DFT results

Compound & Space group & Case & Theory & Result & measured \\
\hline
Ba2YInSe5 & Cmc21 & - & r²SCAN & length of lattice vector a 4.289 angstrom; b-axis length 19.00 angstrom; c 13.43 angstrom; volumetric mass density 5.301 g/cm³; average nearest-neighbor distance 2.813 angstrom; average bond length from In to its 4 closest atoms 2.617 angstrom & a = 4.252, b = 18.74, c = 13.271 Å (153 K, diffraction, on the paper's own axes) \\
monoclinic ordered Mg0.5Cd0.5Cl2 & C2/m, No. 12 & two-dimensional (2D) nanosheet, 3-layer & HSE & valence band maximum below the vacuum level 8.84 eV & - \\
rhombohedral lithium rhenium chloride (Li2ReCl6) & R-3, No. 148 & two-dimensional (2D) nanosheet, 1L & PBE+D3(BJ) & ΔE_f -1.25 eV per atom & - \\
cubic calcium platinum oxide (CaPt3O4) & Pm-3n, No. 223 & - & GGA-PBE & computed band gap 0.00 eV & - \\